DFT results

At the HSE06 level, monoclinic CdZn₂Se₃ (Cc, #9) shows a computed smallest direct gap of 2.07 eV and a computed band gap in the presence of spin-orbit coupling of 1.93 eV. According to r2SCAN, monoclinic La₂GaN₃ (C2/c, #15) has a net magnetic moment μ of 0.00 μ_B/atom. At the r²SCAN, for one domain at 0 K level, zincblende ZnSe (F-43m, #216) shows an absolute c-axis piezoelectric strain coefficient d33 of 0.0 pC/N. At the r²SCAN+U level, tetragonal HfMoO₄ (I4₁/amd, #141) shows a maximum local moment m_max of 1.31 Bohr magnetons, a μ0M of 0.37 T and an energetic preference for ferromagnetism over the lowest-lying alternative ordering of 2 meV per magnetic atom. According to r²SCAN+rVV10, tetragonal Rb₂Bi₂O₅ (P4/mmm, #123) has a plasma frequency for light polarized along b of 5.12 eV, a plasma frequency ωp along c of 0.71 eV and a maximum plasma frequency over all directions of 5.12 eV. At the r2SCAN level, the (2 1 1) surface of orthorhombic ZrTaOs (Imma, #74) shows a work function Φ of 4.12 eV. According to r2SCAN, orthorhombic Co₃Ga₂Ge (Cmmm, #65) has a bulk elastic modulus of 186 GPa. At the r²SCAN+rVV10 level, monoclinic Ba₆Rh₂Ag (C2/m, #12) (remark: the magnetic order is undecided) shows a net magnetic moment μ of 0.04 μ_B/atom. According to the Boltzmann equation for a metal (on r²SCAN's electron-phonon coupling, with PBEsol's spin-orbit correction), fluorite-type PtGa₂ has a conduction-electron mean free path at 300 K calculated with r2SCAN plus any correction for spin-orbit interaction of 7.5 nm, a r2SCAN electron-phonon resistivity at 300 K, SOC-corrected where applicable of 11.89 μΩ-cm, a ρ(300 K) for 8 nm × 8 nm wire (r2SCAN, SOC-corrected where applicable) of 22.0 μΩ-cm, a Drude transport lifetime τtr at T = 300 K of 6.34 fs, a r2SCAN electrical resistivity anisotropy ratio (max/min, including any SOC correction) of 1.00 and a phonon-limited resistivity at 300 K along the most conductive direction (r2SCAN, with any spin-orbit correction) of 11.89 μΩ-cm. At the r2SCAN level, the (0001) surface of rhombohedral Mg₃Ir₂In₂ (R-3m, #166) shows a work function Φ of 3.65 eV. According to a model fitted to full electron-phonon transport (PBEsol, on bands fitted to HSE06's), ilmenite-type MgGeO₃ (R-3, #148) has a p-type PF_max (averaged over directions, model fitted to full electron-phonon matrix elements) of 12 μW/(cm K²). At the r2SCAN level, orthorhombic MgBe₂Se₃ (Cmc2₁, #36) shows a crystallographic density Dx of 3.89 g/cm3, an energy relative to competing phases of 33 meV/atom and a cohesive energy (E_coh) of 3.90 eV atom⁻¹. At the Boltzmann equation in PBEsol level, ilmenite-type CaSnO₃ (temperature: 300, grain: 20) shows an isotropic average of κph at T = 300 K from the Peierls-Boltzmann equation at the PBEsol level of 10.98 W/(m·K), a smallest principal value of the PBEsol BTE lattice thermal conductivity tensor at 300 K of 8.44 W/(m·K), a ratio of highest to lowest directional lattice thermal conductivity at 300 K from the Boltzmann transport equation with PBEsol of 1.45, a PBEsol-BTE average phonon linewidth normalized by frequency at 300 K of 1.60 %, a coherence fraction κC/κL at 300 K (PBEsol, BTE) of 3.00 % and a PBEsol mean LTC in 20 nm grains at 300 K from Boltzmann transport theory of 3.78 W/(m·K). Experiment gives CaSnO3 (Pnma) a thermal conductivity of 0.0327 W/(cm K) (ceramic, 318.7 K, sample density 5.08 g/cm3, water absorption 0.57%, longitudinal heat flow). At the HSE06 level, orthorhombic Lu₂MgO₄ (Cmcm, #63) shows a computed band gap Eg of 4.96 eV. At the r2SCAN level, orthorhombic LaMnN₂ (Pmmn, #59) shows a formation energy of -1.15 eV atom⁻¹. At the r2SCAN level, Heusler ScPd2In (Fm-3m) shows a crystallographic density Dx of 8.84 g/cm3, an energy relative to competing phases of -50 meV/atom and a DOS at the Fermi level of 0.48 per eV per atom. At the r²SCAN+rVV10 level, the (0 0 1) surface of orthorhombic Ba₂CuO₃ (Immm, #71) shows an E_vac − E_VBM of 2.03 eV. According to r2SCAN, the (1 3 1) surface of orthorhombic YZrGa₃ (Cmcm, #63) has a surface energy of 1.30 J m-2. At the r2SCAN level, orthorhombic ScNiSn (Pnma, #62) shows a width of the spectral range with hyperbolic behavior of 0.00 eV, a chroma C* of 2, a color coordinate L* of 74, a red–green coordinate a* of -1, a CIELAB b* of 2 and a minimum plasma frequency over polarization directions of 3.12 eV. According to PBEsol, triclinic VSb₃O₇ (P-1, #2) has an atomic volume of 15.4 Å^3/atom. At the BSE on r²SCAN level, tetragonal Ba₂HfS₄ (I4/mmm, #139) (element: S, site: S2) shows a BSE depth of the lowest-energy S K-edge XAS peak below the CBM of -3.8 eV and a sulfur K-edge XANES linear dichroic signal of 0.10 Mb. At the r2SCAN level, cubic Ti₃MoN₄ (Pm-3m, #221) shows an atomic volume of 9.6 Å^3/atom. According to r²SCAN+rVV10, with independent particles, tetragonal Er₅CuS₄ (I4/m, #87) has an extinction coefficient κ of the film at a wavelength of 365 nm of 1.31 and a n (film, λ = 365 nm) of 1.97. At the PBEsol level, monoclinic Bi₅Cu₄S₁₀ (C2/m, #12) shows an atomic volume of 21.0 Å^3/atom. As measured, it has a volume of 22.17 Å³/atom (diffraction). At the r2SCAN level, orthorhombic Zr₃TiO₈ (Fmm2, #42) shows a crystallographic density Dx of 5.62 g/cm3 and a cohesive energy (E_coh) of 7.32 eV atom⁻¹. At the r2SCAN level, the (11-20) surface of rhombohedral BiFeO₃ shows a surface energy of 1.08 J m-2. According to r2SCAN, Cu3Au-type MgPt₃ has a net magnetic moment μ of 0.00 μ_B/atom. At the HSE06 level, orthorhombic Hf₂ZrN₄ (Cmcm, #63) shows an ω_max(Γ) in HSE06 without LO-TO splitting of 728 cm-1, a HSE06 integrated intensity of the strongest infrared band of 6662 km/mol per formula unit, a summed intensity of all IR-active modes per unit volume with the HSE06 hybrid functional of 197.78 km/mol per Å³, a fraction of the total IR intensity in the strongest line (HSE06) of 40 % and a ν (strongest IR line, HSE06) of 281 cm-1. At the r²SCAN+rVV10 level, rhombohedral Bi₂Te₃ shows a formation energy of -0.27 eV atom⁻¹. As measured, Bi2Te3 (R-3m) has a formation enthalpy of -77.38 kJ/mol (273 K, metal solution calorimetry). At the r²SCAN+rVV10, with independent particles level, monoclinic Tl₅Hg₂Te₅ (C2/m, #12) (gap: HSE06) shows an absorber thickness for OD = 3 at λ = 193 nm of 64 nm, a n (film, λ = 193 nm) of 0.97 and an extinction coefficient κ of the film at a wavelength of 193 nm of 1.77. At the r²SCAN+rVV10 level, PtTeI2 (P21/m) shows a crystallographic density Dx of 7.85 g/cm3, an energy relative to competing phases of 21 meV/atom and a cohesive energy (E_coh) of 3.14 eV atom⁻¹. According to HSE06 with spin-orbit coupling where it matters, at 300 K, monoclinic Li₂TiO₃ has a HSE06 hole DOS mass of 5.83 mₑ.